Computed values

BaWO3 (space group Pm-3m) | PBEsol | bulk modulus B_0: 209 GPa
orthorhombic SiGe (space group Imm2, orthorhombic) | r2SCAN | bulk modulus B_0: 86 GPa
orthorhombic TaNbC₂ (space group Ama2, orthorhombic) | PET-OMAD-S (machine-learned potential) | bulk modulus B_0: 264 GPa
rock-salt LaAs (space group Fm-3m) | PBE | bulk modulus B_0: 67 GPa; vs lab value: bulk modulus 92 GPa
wurtzite gallium(III) arsenide (space group P6₃mc, hexagonal) | LDA | bulk modulus B_0: 74 GPa; vs lab value: GaAs (F-43m): bulk modulus 75.3 GPa (298 K, adiabatic)
monoclinic ZnTiMoO₆ (space group Cm, monoclinic) | MACE-MPA-0 (machine-learned potential) | bulk modulus B_0: 87 GPa
rhombohedral Cu₄PbP₁₀ (space group R3m, rhombohedral) | MACE-MPA-0 (machine-learned potential) | bulk modulus B_0: 81 GPa
rhombohedral InGaS₂ (space group R3m, rhombohedral), on the lattice of InGaSe2 | MACE-MPA-0+D3(BJ) (machine-learned potential) | bulk modulus B_0: 17 GPa
WTe2 (space group R3m) | rVV10 | bulk modulus B_0: 41 GPa
EuPdCdHg (space group F-43m) | MACE-MPA-0 (machine-learned potential) | bulk modulus B_0: 46 GPa
orthorhombic Nb₃Co₂Ni₂Si₅ (space group Pmm2, orthorhombic) | MACE-MPA-0 (machine-learned potential) | bulk modulus B_0: 164 GPa
monoclinic ScInSi₂O₇ (space group C2/c, monoclinic) | MACE-MPA-0 (machine-learned potential) | bulk modulus B_0: 150 GPa
beta-Ag2Te (space group P21/c) | PBEsol | bulk modulus B_0: 71 GPa; vs lab value: bulk modulus 66.48 GPa (monoclinic beta-Ag2Te, powder, 300 K, high-pressure XRD)
tetragonal KLaSn₂O₆ (space group P4/mmm, tetragonal) | SevenNet-l3i5 (machine-learned potential) | bulk modulus B_0: 147 GPa
rhombohedral Ti₃VC₂N₂ (space group R3m, rhombohedral) | PET-OMAD-S (machine-learned potential) | bulk modulus B_0: 262 GPa
cubic Hf₃ZrC₄ (space group Pm3̄m, cubic), on the lattice of Hf3TaC4 | MACE-MPA-0 (machine-learned potential) | bulk modulus B_0: 326 GPa
rhombohedral AlBP₂ (space group R3m, rhombohedral) | r2SCAN | bulk modulus B_0: 110 GPa
CdBe5Se6 (space group P3m1) | PET-OMAD-S (machine-learned potential) | bulk modulus B_0: 69 GPa
Zr2S3Se (space group P3m1) | PBE+D3(BJ) | bulk modulus B_0: 42 GPa
elemental silver | optB86b-vdW | bulk modulus B_0: 107 GPa; vs lab value: bulk modulus 100 GPa (approximate value)
orthorhombic Ti₃Cu₂Ag (space group Pmmn, orthorhombic) | MACE-MPA-0 (machine-learned potential) | bulk modulus B_0: 125 GPa
hexagonal indium(III) phosphide (space group P6₃mc, hexagonal), on the lattice of InAs | PET-OMat-S+D3(BJ) (machine-learned potential) | bulk modulus B_0: 34 GPa; vs lab value: unstrained InP (zincblende, F-43m): bulk modulus 71.1 GPa (300 K, derived from measured elastic constants, ultrasonic wave velocity)
rhombohedral Hf₃ZrMo₈ (space group R3m, rhombohedral) | PET-OMAD-S (machine-learned potential) | bulk modulus B_0: 181 GPa
Na4Mn4PAs3 (space group P4mm) | SevenNet-l3i5 (machine-learned potential) (remark: doubtful: it relaxed to a cell whose proportions differ from the given one's by over 8%) | bulk modulus B_0: 18 GPa